cubic NbN; LDA (VWN) (remark: doubtful); mean Fermi velocity 8.471 10⁵ m/s
Hf2SiN4 (Fd-3m), +3% equibiaxial strain in (111); r2SCAN; volume 11.9 Å³ per atom
CsP4F13 (I-4), -0.75% axial strain in the [001] direction; PBE; volume 18.9 Å³ per atom
Mg2GaVP4 (I-4); r2SCAN; lowest optical phonon at the zone centre (negative if imaginary) 96.12 cm⁻¹
BaV6O16 (Amm2); r2SCAN; calculated gap between filled and empty bands at the mesh's k-points, which can be wider than the band gap (0 if under 0.1 eV) 0.46 eV
KLiNb2O6 (C2); PBEsol; volume 13.8 Å³ per atom
La2Co2O3Se2 (I4/mmm), alternating spin-up and spin-down (101) planes; PBEsol; volume 15.4 Å³ per atom [experimental value: La2Co2O3Se2 (I4/mmm): volume = 16.84 Å³/atom (300 K, diffraction)]
Li3SrGaTe4 (P-43m); SevenNet-0+D3(BJ) (machine-learned potential); lowest optical phonon at the zone centre (negative if imaginary) 32.04 cm⁻¹
TaSi4C5 (R3m); PET-OMAD-S (machine-learned potential) (remark: without LO-TO splitting); top optical phonon 863 cm⁻¹
zinc-blende CdS (F-43m); GW (G₀W₀@PBE); calculated smallest direct gap 2.147 eV [experimental value: band gap = 2.4 eV (sphalerite)]
C (Fd-3m); HSE06@PBE; calculated band gap 5.24 eV [experimental value: band gap = 5.6 eV (diamond, 300 K)]
K3P (P63/mmc), +1.8% shear deformation between [1-100] and [0001]; PBE0; calculated smallest direct gap 1.597 eV